We ran MACE-MPA-0 (machine-learned potential) on tetragonal La2CoO4 (I4/mmm) and found that its G$_{Hill}$ is 55.75 GPa, its Young's modulus (Voigt–Reuss–Hill average) is 146.7 GPa, its elastic stiffness coefficient c$_{11}$ is 201.2 GPa, its elastic stiffness coefficient c$_{12}$ is 68.06 GPa, its elastic stiffness coefficient c$_{13}$ is 106.5 GPa and its elastic stiffness coefficient c$_{33}$ is 248.2 GPa.

We ran PET-OMat-S (machine-learned potential) on a sheet of CuNiO$_4$ (biaxial strain ε$_∥$ = +3%) and found that its E$_{strain}$ is 15.01 meV atom⁻¹ and its average in-plane stress (tensile positive) is 3.122 N/m.

We ran DFT (PBEsol) on orthorhombic AgCuS (copper silver sulfide) (Cmcm) and found that its average volume per atom is 17.6 Å³/atom. Measurements on it find a volume of 18.00 Å³/atom (diffraction).

We ran DFT (PBE) on orthorhombic Ca$_2$PbSnO$_6$ (Pmm2) (remark: doubtful) and found that its hole conductivity effective mass (directional harmonic mean) is 1.648 m0.

We ran PET-OMat-S (machine-learned potential) on cubic NiFe (Pm$\bar{3}$m) and found that its average volume per atom is 11.4 Å³/atom. Measurements on NiFe (P4/mmm) find a volume of 11.49 Å³/atom (diffraction).

We ran r2SCAN meta-GGA on Ba2OsInO6 (Fm-3m) (remark: not the ground state) and found that its formation energy per atom is -2.22 eV/atom.

We ran DFT-LDA on tetragonal Sr$_2$ZrHfO$_6$ (P4/mbm) and found that its theoretical band gap is 3.64 eV.

We ran r2SCAN meta-GGA on cubic Fe$_3$Pb (Fm$\bar{3}$m) and found that its net magnetization is 1.91 μB/atom.

We ran DFT (PBEsol) on cubic Ca$_3$AsSb (Pm$\bar{3}$m) and found that its a-axis lattice constant is 5.424 angstrom, its theoretical density is 3.298 g/cm3, its average nearest-neighbor distance ⟨d$_{NN}$⟩ is 2.937 angstrom, its shortest Sb–neighbor distance in the first coordination shell is 3.835 angstrom and its longest Sb–neighbour distance in the first coordination sphere is 3.835 angstrom.

When trigonal MgAl$_2$HfO$_6$ (P$\bar{3}$m1) is calculated with r2SCAN meta-GGA, the average volume per atom is 10.5 Å³/atom.

We ran DFT (PBEsol) on tetragonal Ti$_3$C$_2$F (P$\bar{4}$m2) and found that its a-axis lattice constant is 2.902 angstrom, its unit-cell edge length c is 8.015 angstrom, its theoretical density is 4.591 g/cm3, its average nearest-neighbor distance ⟨d$_{NN}$⟩ is 2.167 angstrom, its shortest C–neighbor distance in the first coordination shell is 2.135 angstrom and its longest C–neighbour distance in the first coordination sphere is 2.194 angstrom.

We ran PBE0 on tetragonal Pb$_2$ZrTiO$_6$ (lead zirconate titanate 50/50) (I4mm) and found that its theoretical band gap is 4.08 eV.

When W3NbSi8 (P2/m) is calculated with PET-OMAD-S (machine-learned potential), the frequency of the lowest Γ-point optical mode (negative values denote imaginary frequencies) is 135.6 cm-1.

When tetragonal WO$_3$ (tungstic oxide) (P4/nmm) (biaxial ε$_∥$ = -0.75%, (001) plane) is calculated with DFT-LDA (remark: doubtful), the CBM effective mass is 0.24 m0. In the lab, unstrained WO3 (P21/c) shows an electron mass of 0.9 m_e (298 K, approximate value).

We ran DFT (PBEsol) on a sheet of InGa5Te6 (-2.4% biaxial strain in its plane) and found that its CBM effective mass is 0.39 m0.

When orthorhombic Ge$_2$SiC (Pmm2) (+2% axial strain in the [010] direction) is calculated with r2SCAN meta-GGA, the near-Fermi-level density of states (DOS, window half-width ≈ 0.2 eV) is 0.203 states/eV per atom, the avg. Fermi velocity v$_F$ is 9.796 10⁵ m/s, the E$_{strain}$ is 3.354 meV atom⁻¹ and the uniaxial stress σ (positive in tension) is 3.148 GPa.